First-principles data

At the r2SCAN meta-GGA level, the (110) facet of LaYO3 (space group No. 8) shows a surface energy of 1.06 J/m^2.
At the r2SCAN+U level, MgNiMnO4 (space group No. 65) shows a maximum local magnetic moment of 2.66 Bohr magnetons, a Js of 0.00 T and an energy change from FM to the most stable non-FM ordering of -25.3 meV per magnetic atom.
According to r2SCAN meta-GGA, La4Zn5P (space group No. 164) has an enthalpy of formation of -0.53 eV atom⁻¹.
According to r2SCAN meta-GGA, MgGa2C2 (space group No. 164) has a crystal density of 3.54 g/cm³, an energy relative to the most stable decomposition products of 185 meV atom⁻¹, a cohesive energy of 4.43 eV atom⁻¹ and a total density of states (TDOS) at EF of 0.18 per eV per atom.
At the r2SCAN+DMFT at 600 K with a fixed double counting level, Zr4VMn6Si (space group No. 164) (double counting: fixed, bands: r2scan, kelvin: 600) shows a magnetic-ion contribution to the states at the poorer edge of the DMFT gap (0 if there is no gap or a wide band sets it) of 0.00 %.
According to r2SCAN+D4, Bi2Sb2Se3 (space group R-3m) has a K0 of 32 GPa.
At the r2SCAN meta-GGA level, MgTi2VN4 (space group No. 13) shows a crystal density of 4.96 g/cm³, an energy relative to the most stable decomposition products of 9 meV atom⁻¹, a cohesive energy of 5.97 eV atom⁻¹ and a total density of states (TDOS) at EF of 0.13 per eV per atom.
According to r2SCAN meta-GGA, W2N3 (space group No. 182) has a crystal density of 12.62 g/cm³, a cohesive energy of 6.62 eV atom⁻¹ and a total density of states (TDOS) at EF of 0.027 per eV per atom.
At the r2SCAN meta-GGA level, marcasite-type OsTe2 shows a V/N of 23.2 Å^3/atom. Experiment gives OsTe2 (Pa-3) a volume of 21.81 Å³/atom (diffraction).
At the r2SCAN+rVV10 level, CuPI5 (space group P-1) shows an enthalpy of formation of -0.08 eV atom⁻¹.
According to r2SCAN meta-GGA, Y3Si6N11 (space group No. 100) has a calculated energy gap of 3.50 eV.
According to r2SCAN+rVV10, RhVS3 (space group No. 33) has a V/N of 16.1 Å^3/atom.